Calculated properties

[r2SCAN+D4] α-VNaO3: calculated band gap = 3.61 eV [experiment: band gap = 3.1 eV (powder, 295 K, diffuse reflectance)]